Calculated properties

| compound | symmetry | method | remark | computed VBM–CBM gap [eV] | lab value |
|---|---|---|---|---|---|
| ilmenite-type ZnTiO3 | R-3 | G0W0 with spin-orbit coupling | - | 5.2 | band gap 3.1 eV |
| Ca5P8 | C2/m | DFT-r2SCAN | - | 1.4 | - |
| K2LiVO4 | C2/m | DFT-r2SCAN | - | 4.4 | - |
| MgB2O4 | Pbcn | DFT-HSE06 | - | 7.1 | - |
| Ti4Cd3 | I4/mmm | DFT-PBEsol | - | 0.0 | - |
| AgAlSiTe4 | I-4 | DD-RSH-CAM with spin-orbit coupling | - | 1.8 | - |
| Zn2Sn2Sb3P | C2 | DFT-HSE06 | - | 0.6 | - |
| samarium orthoaluminate perovskite | - | DFT-HSE06 | 4f levels left out | 6.2 | - |
| Ag2GeS3 | Cmc21 | DFT-HSE06 | - | 1.7 | optical gap 2.04 eV (extrapolated as for an indirect gap, at an unstated temperature, by diffuse reflectance, on a polycrystalline sample) |
| Sc2GeTe4 | C2/m | DFT-HSE06 | - | 0.8 | - |
| BaO3 | Aea2 | DFT-HSE06 | - | 4.5 | - |
| Fe2GeO4 | Fd-3m | r2SCAN+U | - | 1.6 | optical gap 2.3 eV (spinel, single crystal, approximate, optical absorption edge) |
| Ba2(CN2)F2 | P-3m1 | DFT-HSE06 | - | 4.7 | - |
| CdZnSeS | R3m | G0W0 with spin-orbit coupling | - | 2.4 | Cd0.5Zn0.5S0.5Se0.5 (wurtzite, P63mc): band gap 2.45 eV (film, 300 K, optical transmission) |
| Cu2WO5 | C2/m | r2SCAN+U | - | 1.8 | - |
| NaZn2GaTe4 | I-42m | r2SCANh | - | 2.0 | - |
| Ti2VO4 | C2/c | r2SCANh | - | 1.3 | - |
| yttrium hafnate pyrochlore | - | DFT-HSE06 | - | 4.8 | - |
| ScSbSe3 | P2_1/m | DFT-HSE06 | - | 1.1 | - |
| monoclinic AlNbO4 | C2/m | DFT-HSE06 | - | 5.1 | - |
| Sr3Pd2Au3 | Cmcm | DFT-PBEsol | - | 0.0 | - |
| dicalcium germanide (Ca2Ge) | Pnma | DFT-HSE06 | - | 0.7 | - |
| BaSe3 | P-421m | DD-r2SCANH with spin-orbit coupling | - | 2.1 | band gap 1.6 eV (powder, optical absorption edge) |
| BaMg3SiN4 | Cm | r2SCANh | - | 3.0 | BaMg3SiN4 (P-1): band gap 4.0 eV (approximate) |
| Ag2GaBS4 | I-4 | G0W0 with spin-orbit coupling | - | 2.9 | - |
| InGaS3 | P6_1 | DD-r2SCANH with spin-orbit coupling | - | 3.7 | band gap 2.73 eV (imaging spectroscopic ellipsometry) |
| Ba2CaMoO6 | I4/m | DFT-r2SCAN | - | 2.6 | - |
| PbSn3O8 | Immm | DD-r2SCANH with spin-orbit coupling | - | 2.7 | - |
| ZnInAsTe | Pmn2_1 | evGW0 | - | 1.4 | - |
| Na4Ca2MgSi2N6 | C2/m | DFT-HSE06 | - | 3.1 | - |
| emplectite (BiCuS2) | - | DFT-r2SCAN | - | 0.7 | band gap 1.65 eV |
| BiAsTeSe2 | R3m | DFT-HSE06 | - | 0.7 | - |